First-principles data

Q: What does r2SCAN give for K3ClI2 [P-3m1] (+2.4% biaxial strain in the (11-20) plane, other dimensions held) (remark: without LO-TO splitting)?
A: The maximum zone-center phonon frequency (no LO-TO splitting) is 145 cm-1.

Task: estimate the PBEsol result for ordered Cd<sub>0.5</sub>Zn<sub>0.5</sub>O [R3m, no. 160] ((0001) in-plane biaxial strain of +2%, no out-of-plane cell relaxation).
Answer: strain energy per atom 8.667 meV per atom and average in-plane stress (tensile positive) 5.022 GPa

Q: What does PBEsol give for ordered Sn<sub>0.0625</sub>Ge<sub>0.1875</sub>Si<sub>0.75</sub> [Cm, no. 8] (+1.6% (100) biaxial strain)?
A: The strain energy per atom is 5.540 meV per atom and the average in-plane stress (tensile positive) is 2.582 GPa.

Task: estimate the r2SCAN result for ordered Ta<sub>0.5</sub>Nb<sub>0.5</sub>S<sub>0.5</sub>Se<sub>1.5</sub> [P3m1, no. 156] (+1.5% (0001) biaxial strain).
Answer: theoretical band gap E<sub>g</sub> 0.00 eV

Task: estimate the PET-MAD-S 1.6 (machine-learned potential) result for CsLiCrO<sub>4</sub> [F-43m, no. 216].
Answer: mean atomic volume 18.9 Å^3/atom

Task: estimate the PBEsol result for WMo<sub>2</sub>C<sub>3</sub> [P-6m2, no. 187] ([1-100] axis strained uniaxially by +1%).
Answer: mean atomic volume 10.2 Å^3/atom

Task: estimate the PET-OMAD-S+D3(BJ) (machine-learned potential) result for ordered GaTe<sub>0.75</sub>Se<sub>0.25</sub> [P3m1, no. 156] (+0.75% (0001) biaxial strain).
Answer: strain energy per atom 0.933 meV per atom and average in-plane stress (tensile positive) 0.728 GPa

Experiment gives Cs2Pb2Br3I3 (alloy, Pnma) a band gap of 2.17 eV (film, 295 K, optical absorption).
Task: estimate the PBE result for Cs2Pb2Br3I3 [Cmmm].
Answer: theoretical band gap E<sub>g</sub> 1.32 eV